ordered Mg0.5Zn0.5O (Pm), point defect N_O (site 6 of 8), 12.5% N substitution by HSE => theoretical max. energy gap near E_F 1.328 eV, theoretical HOMO-LUMO gap 0.000 eV, net spin magnetisation per cell 1 μB, maximum local spin moment 0.616 μB [experiment: Mg0.5Zn0.5O (alloy, P63mc): band gap = 4.5 eV (film)]
MgZn7O8 (Pm) by GGA-PBEsol => theoretical max. energy gap near E_F 0.858 eV, theoretical HOMO-LUMO gap 0.858 eV
Cs3As5O9 (P31m) by r²SCAN => theoretical max. energy gap near E_F 3.512 eV, theoretical HOMO-LUMO gap 3.512 eV
zinc silicon nitride (ZnSiN2) (R3m), point defect C_N (next to 1 Si), with 12.5% carbon and -1.2% equibiaxial strain parallel to (0001) in the ordered crystal's frame by r²SCANh (remark: doubtful: the moment doesn't fit the electron count, so bands are partly filled on this k-mesh) => theoretical max. energy gap near E_F 0.287 eV, theoretical HOMO-LUMO gap 0.000 eV, net spin magnetisation per cell 0.778 μB, maximum local spin moment 0.245 μB
alpha-cristobalite silica (P4_12_12) by GGA-PBE => theoretical max. energy gap near E_F 6.029 eV, theoretical HOMO-LUMO gap 6.029 eV [experiment: SiO2 (amorphous, fused silica): band gap = 9.0 eV (298 K)]
ordered W0.5Mo0.5S1.5Te0.5 (P3m1) by HSE06@PBE => theoretical max. energy gap near E_F 0.915 eV, theoretical HOMO-LUMO gap 0.915 eV
Sr3AsBr3 (Pm-3m) by PBE0@PBE => theoretical max. energy gap near E_F 3.046 eV, theoretical HOMO-LUMO gap 3.046 eV
Hf3Ge3N8 (R3) by HSE06@PBE => theoretical max. energy gap near E_F 2.449 eV, theoretical HOMO-LUMO gap 2.449 eV
ordered Ge1.5Si1.5N4 (C2), point defect V_Ge[0] (site 1 of 2), 28-atom host supercell by PBE0 (remark: doubtful) => theoretical max. energy gap near E_F 2.103 eV
TiO2 (P6222), neutral O vacancy, 27-atom cell by GGA-PBEsol => theoretical max. energy gap near E_F 2.706 eV, theoretical HOMO-LUMO gap 0.665 eV [experiment: undoped TiO2 (phase not stated): band gap = 3.2 eV (pure)]
tetragonal perovskite strontium hafnate by GGA-PBEsol => theoretical max. energy gap near E_F 3.972 eV, theoretical HOMO-LUMO gap 3.972 eV [experiment: SrHfO3 (cubic perovskite, Pm-3m): band gap = 6.1 eV]
NbS2Cl2 (C2/m) by HSE => theoretical max. energy gap near E_F 2.449 eV, theoretical HOMO-LUMO gap 2.449 eV [experiment: band gap = 1.89 eV (single crystal, 298 K, indirect, optical absorption)]